{"compound": "BaMgF4 (barium magnesium fluoride)", "space_group": "Pmn21", "method": "HSE06@PBE", "calculated minimum direct energy gap [eV]": 7.918, "experiment": "BaMgF4 (Cmc21): optical gap = 9.5 eV (absorption onset from transmission and excitation spectra)"}
{"compound": "AlBN2", "space_group": "R3m", "system": "-0.5% uniaxial strain along [0001]", "method": "LDA", "calculated minimum direct energy gap [eV]": 3.992}
{"compound": "AlInSe3", "space_group": "C2/m", "system": "+1.5% axial strain in the [100] direction", "method": "PBEsol", "remark": "doubtful: the gap is so narrow that the bands may be crossed or inverted", "calculated minimum direct energy gap [eV]": 0.049}
{"compound": "VNb2TaO10", "space_group": "P-4", "method": "PBE", "calculated minimum direct energy gap [eV]": 2.137}
{"compound": "Cu5Au3O4", "space_group": "C2", "method": "PBEsol", "calculated minimum direct energy gap [eV]": 0.251}
{"compound": "ordered In0.5Sc0.5N", "space_group": "P3m1", "system": "(0001) in-plane biaxial strain of +2%", "method": "PBEsol", "calculated minimum direct energy gap [eV]": 1.348}
{"compound": "chalcopyrite CuGaTe2", "space_group": "I-42d", "method": "PBE0", "calculated minimum direct energy gap [eV]": 1.928, "experiment": "band gap = 1.23 eV (chalcopyrite)"}
{"compound": "GeSi2", "space_group": "Imm2", "system": "under 1 GPa", "method": "PBEsol", "calculated minimum direct energy gap [eV]": 0.917}
{"compound": "InGaAlP3", "space_group": "Imm2", "system": "on the lattice of InGaAlAs3", "method": "PBE", "calculated minimum direct energy gap [eV]": 0.859}
{"compound": "SnSe2 (tin diselenide)", "system": "2D form, biaxial strain ε∥ = -1.2%", "method": "PBE", "calculated minimum direct energy gap [eV]": 1.094}
{"compound": "Cs2HfF6 (cesium hexafluorohafnate)", "space_group": "Fm-3m", "system": "under 5 GPa", "method": "PBEsol", "remark": "doubtful", "calculated minimum direct energy gap [eV]": 7.801}
{"compound": "AlGa2Sc3N6", "space_group": "Cm", "system": "(100) in-plane biaxial strain of -0.8%", "method": "PBEsol0", "calculated minimum direct energy gap [eV]": 4.347}
{"compound": "YInSc5N7", "space_group": "Cm", "system": "+2% biaxial strain in the (001) plane, other dimensions held", "method": "GLLB-SC", "calculated minimum direct energy gap [eV]": 2.382}
{"compound": "YGaIn2N4", "space_group": "Pm", "method": "GW (G₀W₀@PBE)", "calculated minimum direct energy gap [eV]": 1.251}
{"compound": "ordered AlSe0.5S0.5", "space_group": "P-3m1", "system": "with the lattice vectors of Ga2SeS", "method": "HSE06+D3(BJ)-ATM", "calculated minimum direct energy gap [eV]": 3.050}
{"compound": "Zn2NCl", "space_group": "P-4m2", "method": "PBEsol", "calculated minimum direct energy gap [eV]": 0.578, "experiment": "Zn2NCl (Pna21): band gap = 3.21 eV"}
{"compound": "SnSiC2", "space_group": "P63mc", "system": "+1.5% shear strain between [1-100] and [0001]", "method": "HSE06", "calculated minimum direct energy gap [eV]": 3.087}
{"compound": "h-boron nitride", "system": "+3% axial strain in the [1-100] direction", "method": "HSE06@PBE", "calculated minimum direct energy gap [eV]": 4.714, "experiment": "BN (hexagonal layered, P63/mmc): smallest direct gap = 6.36 eV (film, 300 K, photocurrent excitation spectroscopy)"}
{"compound": "Al2GaInSe6", "space_group": "R3", "system": "+2% axial strain in the [11-20] direction", "method": "PBEsol", "remark": "doubtful: the gap is so narrow that the bands may be crossed or inverted", "calculated minimum direct energy gap [eV]": 0.294}
{"compound": "KLuS2 (potassium lutetium sulfide)", "space_group": "R-3m", "system": "(10-10) in-plane biaxial strain of +1.5%", "method": "HSE06@PBE", "calculated minimum direct energy gap [eV]": 4.299}
{"compound": "Ba2AlTaO6", "space_group": "Fm-3m", "method": "GW (G₀W₀@PBE)", "calculated minimum direct energy gap [eV]": 5.206}
{"compound": "alpha-aluminum fluoride", "space_group": "R-3c", "method": "LDA", "calculated minimum direct energy gap [eV]": 7.738, "experiment": "band gap = 11.0 eV (approximate value)"}
{"compound": "NaLaSn2O6", "space_group": "P4/mmm", "method": "HSE06@PBE", "calculated minimum direct energy gap [eV]": 3.482}
{"compound": "AlAuCl4", "space_group": "C2/m", "method": "LDA", "calculated minimum direct energy gap [eV]": 1.670}